DFT results

With rMS-RPBEl, we obtain for TiTa2B4 [Immm, no. 71] a density of states within about 0.2 eV of the Fermi level of 0.177 states/eV per atom.

Calculations on MnAu2Ga [Fm-3m] (on the lattice of MnCu2Ga) with WC yield a density of states within about 0.2 eV of the Fermi level of 0.343 states/eV per atom, a mean Fermi velocity of 8.016 10⁵ m/s, a spin polarisation near the Fermi level of -12.53 % and a largest spin moment on one atom of 3.216 μB.

With LDA, we obtain for MgLaScCd [F-43m, no. 216] (uniaxial strain ∥ [100]: +1%) a density of states within about 0.2 eV of the Fermi level of 1.177 states/eV per atom, a mean Fermi velocity of 2.618 10⁵ m/s, an energy relative to the unstrained cell of 0.456 meV/atom and a uniaxial stress, positive in tension of 0.546 GPa.

Calculations on ZrTa5 [Cmmm, no. 65] with vdW-DF3-opt2 yield a density of states within about 0.2 eV of the Fermi level of 1.519 states/eV per atom.

Calculations on LaAlSi [P-6m2, no. 187] with AM05+SOC yield a density of states within about 0.2 eV of the Fermi level of 0.189 states/eV per atom.

With HSE06, we obtain for Y2PtAu [Fm-3m, no. 225] a density of states within about 0.2 eV of the Fermi level of 0.499 states/eV per atom and a mean Fermi velocity of 8.072 10⁵ m/s.

Calculations on Mn3Mo [Immm] (-2.4% biaxial strain in the (001) plane) with WC yield a density of states within about 0.2 eV of the Fermi level of 1.441 states/eV per atom, a mean Fermi velocity of 2.313 10⁵ m/s, a spin polarisation near the Fermi level of 52.68 % and a largest spin moment on one atom of 1.488 μB.

With LAK, we obtain for L12 Mn3Ge [Pm-3m] (-2.4% uniaxial strain along [001]) a density of states within about 0.2 eV of the Fermi level of 0.944 states/eV per atom, a mean Fermi velocity of 3.804 10⁵ m/s, a spin polarisation near the Fermi level of -60.99 % and a largest spin moment on one atom of 3.920 μB. Experimentally, unstrained Mn3Ge (Pm-3m) has an ordered moment of 0.87 μB (powder, for Mn, saturation magnetisation per Mn).

With HSE06, we obtain for CaCo2SiSb [I4mm, no. 107] a density of states within about 0.2 eV of the Fermi level of 0.230 states/eV per atom.

Calculations on TiMo2TaSi4 [Pmm2, no. 25] (uniaxial strain ∥ [010]: -3%) with LDA yield a density of states within about 0.2 eV of the Fermi level of 0.519 states/eV per atom.

Calculations on Ca3GaO [Pm-3m, no. 221] with r2SCAN+rVV10 yield a density of states within about 0.2 eV of the Fermi level of 0.660 states/eV per atom.

With r2SCAN, we obtain for V2GaC MAX phase a density of states within about 0.2 eV of the Fermi level of 0.564 states/eV per atom.